First-principles data

| Compound | Space group | System | Functional | Remark | Result | lab value |
|---|---|---|---|---|---|---|
| Sn3Zn2Te5 | R-3m | at a pressure of 2 GPa | PET-MAD-S 1.6 (machine-learned potential) | - | mean atomic volume 27.4 Å³ per atom | - |
| Ga2Sc3N5 | C2/m | - | DFT (r2SCAN) | - | direction-averaged hole mass m_h (harmonic mean) 0.485 m_e | - |
| MnFeAu4Pd3 | P-1 | P-1 ordered phase, 100% dissimilar pairs | PET-OMat-S (machine-learned potential) | - | mean atomic volume 16.1 Å³ per atom | - |
| HgSn4S2Te3 | I4/mmm | - | DFT-PBEsol | - | mean atomic volume 27.9 Å³ per atom | - |
| C6H4F4I2N2 | P-1 | - | DD-r2SCANH | - | calculated lowest direct band-gap energy E_dir 6.463 eV | - |
| Ti4GaC3 | P63/mmc | - | DFT-PBEsol | - | electronic density of states near the Fermi level (within about 0.4 eV) 0.263 states/eV per atom | - |
| Sc4BiSe3 | Pmmm | - | DFT-PBEsol | - | formation energy from the elements -1.39 eV per atom | - |
| C6FI2N3O6 | C2 | - | rVV10 | doubtful: two programs disagree under rVV10 | electron effective mass 3.41 m_e | - |
| UAsSb | P4/nmm | - | PBEsol+SOC | - | electronic density of states near the Fermi level (within about 0.4 eV) 1.510 states/eV per atom; maximum spin magnetic moment on a single atom 1.359 μB; magnitude of the largest atomic orbital magnetic moment 2.129 μB | - |
| Mo3S2Te4 | P3m1 | at a pressure of 4.5 GPa | PET-OMAD-S+D3(BJ) (machine-learned potential) | - | mean atomic volume 19.9 Å³ per atom | - |
| GeC | Imm2 | - | rev-vdW-DF2 | - | formation energy from the elements 1.24 eV per atom | - |
| LiHfRhGe | F-43m | - | PET-OMAD-S (machine-learned potential) | - | B_0 144 GPa | - |
| LiGaS2 | Amm2 | - | PET-OMat-S (machine-learned potential) | - | aggregate shear-wave velocity V_S 2.558 km s⁻¹; Θ_D (elastic) 310.4 K | - |
| Sn2In2Te5 | P-3m1 | - | rev-vdW-DF2 | - | formation energy from the elements -0.26 eV per atom | - |
| Na4BiCo3O8 | R-3m | - | DFT (r2SCAN) | - | maximum spin magnetic moment on a single atom 2.830 μB | - |
| A-type Y2O3 | - | uniaxially strained by -2% along [11-20] | DFT (r2SCAN) | - | electron effective mass 0.80 m_e | - |
| FeCo3Ni3 | R3m | - | DFT-PBEsol | - | mean atomic volume 10.5 Å³ per atom | - |
| CsGeH | P21/m | - | PET-MAD-S 1.6 (machine-learned potential) | without LO-TO splitting | highest Γ-point phonon frequency 1732 cm^-1 | - |
| CoNi5 | P-62m | - | SevenNet-0 (machine-learned potential) | - | C44 69.13 GPa; Voigt-Reuss-Hill Poisson ratio ν_VRH 0.333; aggregate compressional wave velocity V_P 6.089 km s⁻¹; aggregate shear-wave velocity V_S 3.049 km s⁻¹; Θ_D (elastic) 459.3 K | - |
| Hg3Zn5S6Te2 | P3m1 | - | DFT (r2SCAN) | - | mean atomic volume 24.1 Å³ per atom | - |
| alpha-N | Pa-3 | -3.6% uniaxial strain along [110] | TASK | - | electron effective mass 2.21 m_e | - |
| Rb4MoS4 | P-43m | - | DFT-PBEsol | doubtful: the gap is so narrow that the bands may be inverted | direction-averaged hole mass m_h (harmonic mean) 1.974 m_e | - |
| CrB-type MnB | - | +1.6% (010) biaxial strain | hybrid DFT (HSE06) | - | net spin moment 1.28 μ_B/atom | unstrained MnB (Cmcm): saturation moment per atom = 0.77 μB (10 K, vibrating-sample magnetometry) |
| C6H12Bi2O8 | P-1 | - | MACE-MPA-0+D3(BJ) (machine-learned potential) | doubtful: it relaxed to a cell whose proportions differ from the given one's by over 8%; without LO-TO splitting | highest Γ-point phonon frequency 3550 cm^-1 | - |